Calculated properties

CsI₃ (cesium triiodide) (R-3m); DFT-HSE06; calculated smallest direct band-gap energy Eg,dir 2.71 eV; vs observed: CsI3 (Pnma): band gap 1.79 eV (single crystal)
Pb₃Cu₂Si₂S₈ (C2); r²SCAN+rVV10; formation energy -0.63 eV per atom
Au(100)/MgO/NiO/MgO heterostructure at −1% strain; PBE+U; Φ 3.64 eV; energy of ordering 78.7 meV; work of separation per unit area 0.344 J/m2
PbTe3 (I4/mcm); r²SCAN+rVV10; total magnetic moment per atom 0.00 μB/atom
Dy₂CrGeO₈ (I-4m2); DFT-r2SCAN; cell volume per atom 13.2 Å³/atom
WS₂ grown at 900 °C (anion share 0.7) with Nb at a doping level of 10^20 cm⁻³; r²SCAN (remark: an upper limit); log10 of the number of compensating elementary charges per cm³ 12
YPt₃B (P4mm); DFT-r2SCAN; cell volume per atom 15.8 Å³/atom
CaCu₂ (011) (Imma); RPBE; dissociative adsorption barrier of gas-phase NH₃ (RPBE) 0.63 eV; dissociation barrier of adsorbed NH₃ (RPBE) 1.17 eV; NH₃ dissociation TS energy (RPBE) 0.63 eV; adsorption energy of intact NH₃ (RPBE) -0.55 eV; RPBE dissociative adsorption energy of NH₃ (adjacent fragments) -0.66 eV
rhombohedral cesium germanium triiodide; r²SCAN+rVV10; mass density 4.63 g/cc; E_compound − E_competing phases -14 meV per atom; crystal binding energy relative to isolated atoms 2.77 eV per atom
ThSiTe (P-3m1); r²SCAN+rVV10; formation energy -0.99 eV per atom
sinhalite (MgAlBO₄); GW (G0W0@r²SCAN); calculated E_gap 9.99 eV
Cs₂Mg₂(SO₄)₃ (P2₁3); r²SCAN+rVV10; mass density 3.89 g/cc; E_compound − E_competing phases -24 meV per atom; crystal binding energy relative to isolated atoms 4.73 eV per atom
Ge-doped GaAs (1.2×10¹⁴ cm⁻³) under +0.44% strain; effective-mass theory with HSE06 parameters and dopant level, in ionisation statistics; freeze-out temperature 45.8 K
Na₂PbHg₃Cl₁₂ (P2/m); HSE06+D3; calculated E_gap 2.56 eV
ScTi₂Sb (Cmcm); r²SCAN+rVV10 (remark: the magnetic order is undecided); largest atomic magnetic moment 0.60 μB; magnetic polarization J 0.00 T; modulus of the electron spin polarization P(EF) 0.0 %; energy advantage of parallel spin alignment over the best alternative arrangement -3 meV per magnetic atom
InGaS₃ (010) (Cmc2₁); r²SCAN+rVV10; ionisation potential from a semi-local functional 6.87 eV; electron affinity χ from a semilocal functional 4.53 eV